At the GGA-PBEsol level, rock-salt NiO (remark: not the ground state) shows a lattice parameter a of 4.112 Å, a mass density of 7.133 g/cc, an average nearest-neighbor distance ⟨dNN⟩ of 2.056 Å and a shortest interatomic distance d_min of 2.056 Å. Measurements on it find a = 4.17 Å (cubic, 273 K) and a density of 6.67 g/cm³ (cubic, 298 K).
At the GGA-PBE level, a Mn atom occupying a Zr lattice site (Mn_Zr) in ZrTa4C5 [R-3m] (1 out of 4) shows a lattice parameter a of 3.177 Å, a c of 39.07 Å, a mean dopant-site bond length (CN = 6) of 2.234 Å and a volumetric strain based on volume per atom of -1.279 %.
At the GGA-PBEsol level, GaBSb2 [R3m] shows a lattice parameter a of 3.990 Å, a c of 19.95 Å, a mass density of 5.870 g/cc, an average nearest-neighbor distance ⟨dNN⟩ of 2.372 Å and a shortest interatomic distance d_min of 2.272 Å.
According to GGA-PBE, wurtzite GaP [P63mc] has a lattice parameter a of 3.880 Å, a c of 6.393 Å, a mass density of 4.012 g/cc, an average nearest-neighbor distance ⟨dNN⟩ of 2.381 Å and a shortest interatomic distance d_min of 2.381 Å. In the lab, GaP (F-43m) shows a density of 4.13 g/cm³ (theoretical density). In the lab, GaP (P63mc) shows a = 3.842, c = 6.335 Å (nanostructure, synchrotron X-ray diffraction).
At the GGA-PBE level, N substituting for O in ZrSiO4 [I41/amd] (1 in 24) shows a lattice parameter a of 6.690 Å, a c of 6.045 Å, a mean nearest-neighbor distance dNN of the dopant site of 1.719 Å and a volumetric strain based on volume per atom of 0.644 %.
According to GGA-PBE, Ga5P4As [I-4] has a lattice parameter a of 8.776 Å, a c of 5.551 Å, a mass density of 4.253 g/cc, an average nearest-neighbor distance ⟨dNN⟩ of 2.393 Å and an average distance d_avg from P to the 4 nearest atoms of 2.388 Å.
At the r²SCAN level, a P atom occupying a C lattice site (P_C) (site 1 of 6) in TaSi5C6 [P3m1] (4.17% P-doped) shows a lattice parameter a of 3.141 Å, a c of 15.80 Å, a mean dopant-site bond length (CN = 4) of 2.180 Å and a volumetric strain based on volume per atom of 2.403 %.
According to r²SCAN, wurtzite HgS [P63mc] has a lattice parameter a of 4.201 Å, a c of 6.855 Å, a mass density of 7.374 g/cc, an average nearest-neighbor distance ⟨dNN⟩ of 2.569 Å and a shortest interatomic distance d_min of 2.569 Å. Experimentally, HgS (P3121) has a density of 8.09 g/cm³ (vermilion).
At the GGA-PBE level, an Al atom occupying a Zn lattice site (Al_Zn) in CdZnSSe [R3m] (1 out of 7) shows a lattice parameter a of 4.119 Å, a c of 20.43 Å, a mean dopant-site bond length (CN = 4) of 2.385 Å and a volumetric strain based on volume per atom of 1.549 %.
According to GGA-PBE, Zr substituting for Nb in TiNbCo4 [F-43m] (1 in 4) has a lattice parameter a of 6.706 Å, a mean dopant-site bond length (CN = 16) of 2.847 Å and a volumetric strain based on volume per atom of 1.102 %.
At the GGA-PBEsol level, an Al atom occupying a Cd lattice site (Al_Cd) in wurtzite CdO (1-in-18 doping, with -1% equibiaxial strain parallel to (0001)) shows a lattice parameter a of 3.601 Å, a c of 5.670 Å, a mean dopant-site bond length (CN = 4) of 1.810 Å and a volumetric strain based on volume per atom of -1.923 %.
At the GGA-PBEsol level, HfZrGe2O8 [I-4] shows a lattice parameter a of 4.860 Å and a c of 10.51 Å.
At the GGA-PBE level, a Si atom occupying a Bi lattice site (Si_Bi) in Cs2AgBiCl6 double perovskite [Fm-3m] (1 out of 4) shows a lattice parameter a of 10.86 Å, a mean dopant-site bond length (CN = 6) of 2.286 Å and a volumetric strain based on volume per atom of -2.247 %.
At the GGA-PBE level, zinc-blende CdSe [F-43m] shows a lattice parameter a of 6.184 Å. Experimentally, CdSe (F-43m) has a = 6.05 Å (sphalerite, 298 K).
At the LDA level, MoP [P-6m2] shows a lattice parameter a of 3.192 Å, a c of 3.153 Å, a mass density of 7.575 g/cc, an average nearest-neighbor distance ⟨dNN⟩ of 2.425 Å and a shortest interatomic distance d_min of 2.425 Å. Experimentally, MoP (P-6m2) has a = 3.23 Å (hP2) and a density of 7.271 g/cm³ (X-ray).
At the GGA-PBE level, Heusler Ni2MnSn shows a lattice parameter a of 6.058 Å, a mass density of 8.694 g/cc, an average nearest-neighbor distance ⟨dNN⟩ of 2.623 Å and a shortest interatomic distance d_min of 2.623 Å. In experiments on Ni2MnSn (Fm-3m), a = 6.05 Å (L2_1 Heusler).
At the GGA-PBEsol level, a B atom occupying a C lattice site (B_C) (site 1 of 2) in Zr5Al2C3 [C2/m] (1 out of 9) shows a lattice parameter a of 5.732 Å, a unit cell dimension b of 3.310 Å, a c of 17.32 Å, a mean dopant-site bond length (CN = 6) of 2.351 Å and a volumetric strain based on volume per atom of 0.883 %.
At the GGA-PBEsol level, an As atom occupying a C lattice site (As_C) (4-fold site) in InAl3C3 [P-6m2] (1 out of 12) shows a lattice parameter a of 3.441 Å, a c of 9.623 Å, a mean dopant-site bond length (CN = 4) of 2.396 Å and a volumetric strain based on volume per atom of 4.268 %.
At the GGA-PBE level, a (010) film of PdNiGeSi (thickness t ≈ 12 Å (ordered-cell indices)) shows a lattice parameter a of 3.367 Å, a unit cell dimension b of 6.027 Å, an average nearest-neighbor distance ⟨dNN⟩ of 2.383 Å and a vertical height h between the lowest and highest atoms of 10.61 Å.
According to GGA-PBEsol, a Ca atom occupying a Sr lattice site (Ca_Sr) in strontiofluorite (SrF2) (1 out of 8) has a lattice parameter a of 5.716 Å, a mean dopant-site bond length (CN = 8) of 2.408 Å and a volumetric strain based on volume per atom of -2.060 %.
According to GGA-PBE, CdHgSTe [P3m1] has a lattice parameter a of 4.443 Å, a c of 7.312 Å, a mass density of 6.278 g/cc, an average nearest-neighbor distance ⟨dNN⟩ of 2.663 Å and an average distance d_avg from Te to the 4 nearest atoms of 2.831 Å.
According to GGA-PBE, orthorhombic PtSi [Pnma] has a lattice parameter a of 5.648 Å, a unit cell dimension b of 3.640 Å and a c of 5.984 Å. In experiments on it, a = 5.61, b = 3.6, c = 5.95 Å (powder, X-ray diffraction, on the paper's own axes).
At the GGA-PBEsol level, Au substituting for Mg (12-fold site) in Mg2In [P-62m] (16.7% Au) shows a lattice parameter a of 8.233 Å, a c of 3.299 Å, a mean dopant-site bond length (CN = 12) of 3.032 Å and a volumetric strain based on volume per atom of -4.144 %.
At the GGA-PBE level, Mo2W2HO11 [I4mm] shows a lattice parameter a of 7.531 Å and a c of 8.135 Å.